Computed values

RbRu2Ge2 (Fddd) by GGA-PBE => cell volume per atom 22.3 Å3/atom
rocksalt InN by PET-OMAD-S (machine-learned potential) => cell volume per atom 12.6 Å3/atom [observed: InN (P63mc): volume = 15.39 Å³/atom (diffraction)]
3R-TaS2 by LDA => cell volume per atom 18.1 Å3/atom [observed: TaS2 (Fmm2): volume = 35.06 Å³/atom (diffraction)]
Cd2HgSe2S (P3m1) by PET-OMat-S (machine-learned potential) => cell volume per atom 28.9 Å3/atom
K8ZnHgP2As2 (Pm) by PET-OMat-S (machine-learned potential) => cell volume per atom 37.1 Å3/atom
Bi3SbS4Br4 (Pm) by PET-OMat-S+D3(BJ) (machine-learned potential) => cell volume per atom 26.7 Å3/atom
TlTiPSe5 (C2/m) by PET-OMAD-S (machine-learned potential) => cell volume per atom 26.4 Å3/atom
HfCl4 (P2/c) by optB88-vdW => cell volume per atom 25.8 Å3/atom [observed: volume = 27.35 Å³/atom (diffraction)]
Sb4Se3SI4 (Pm) by PET-MAD-S 1.6+D3(BJ) (machine-learned potential) => cell volume per atom 31.5 Å3/atom
Nb2CN (P4/mmm) by MACE-MPA-0 (machine-learned potential) => cell volume per atom 11.1 Å3/atom
WMoSe3S (P3m1) by MACE-MPA-0+D3(BJ) (machine-learned potential) => cell volume per atom 19.8 Å3/atom
WTeS (C2/m) by PET-MAD-S 1.6+D3(BJ) (machine-learned potential) => cell volume per atom 21.9 Å3/atom
Zr2TaC3 (I4/mmm) by PET-OMat-S (machine-learned potential) => cell volume per atom 12.4 Å3/atom
Li7Sn2 (Cmmm) by GGA-PBE => cell volume per atom 17.8 Å3/atom [observed: volume = 17.84 Å³/atom (diffraction)]
Lu3AlO6 (R-3) by GGA-PBEsol => cell volume per atom 12.3 Å3/atom
chalcopyrite CdGeAs2 (I-42d) by GGA-PBE => cell volume per atom 26.5 Å3/atom
Ge2Sc2SeTe4 (Cm) by PET-OMat-S (machine-learned potential) => cell volume per atom 28.8 Å3/atom
Al5In3P4As4 (P1) by r²SCAN => cell volume per atom 23.5 Å3/atom
TiBiRu2O6 (R3) by r²SCAN => cell volume per atom 11.8 Å3/atom
orthorhombic PdGe by GGA-PBEsol => cell volume per atom 15.8 Å3/atom [observed: volume = 15.75 Å³/atom (diffraction)]
monoclinic Ni3Se4 by r²SCAN => cell volume per atom 16.6 Å3/atom [observed: volume = 16.79 Å³/atom (diffraction)]
TeSe2 (P1) by PET-OMAD-S (machine-learned potential) => cell volume per atom 26.0 Å3/atom
Al2B3As3P2 (Cm) by GGA-PBEsol => cell volume per atom 16.0 Å3/atom
CaLa5 (C2/m) by GGA-PBE => cell volume per atom 37.9 Å3/atom
BiSbTe3 (R3m) by PBE+D3(BJ) => cell volume per atom 32.3 Å3/atom
BiTaO4 (Cmmm) by MACE-MPA-0 (machine-learned potential) => cell volume per atom 14.6 Å3/atom [observed: BiTaO4 (Pnna): volume = 13.72 Å³/atom (diffraction)]
Bi4Se3SI4 (Pm) by PET-MAD-S 1.6 (machine-learned potential) => cell volume per atom 34.4 Å3/atom
Cd3F2Cl4 (I4/mmm) by PBEsol+D3(BJ) => cell volume per atom 26.3 Å3/atom
NbP (I4_1md) by PET-OMAD-S (machine-learned potential) => cell volume per atom 15.6 Å3/atom
SnGeSi10 (Pm) by GFN1-xTB (tight binding) => cell volume per atom 22.8 Å3/atom
Ta2NbCo9 (P-3m1) by PET-OMat-S (machine-learned potential) => cell volume per atom 12.0 Å3/atom
L12 AgPd3 by MACE-MPA-0 (machine-learned potential) => cell volume per atom 16.0 Å3/atom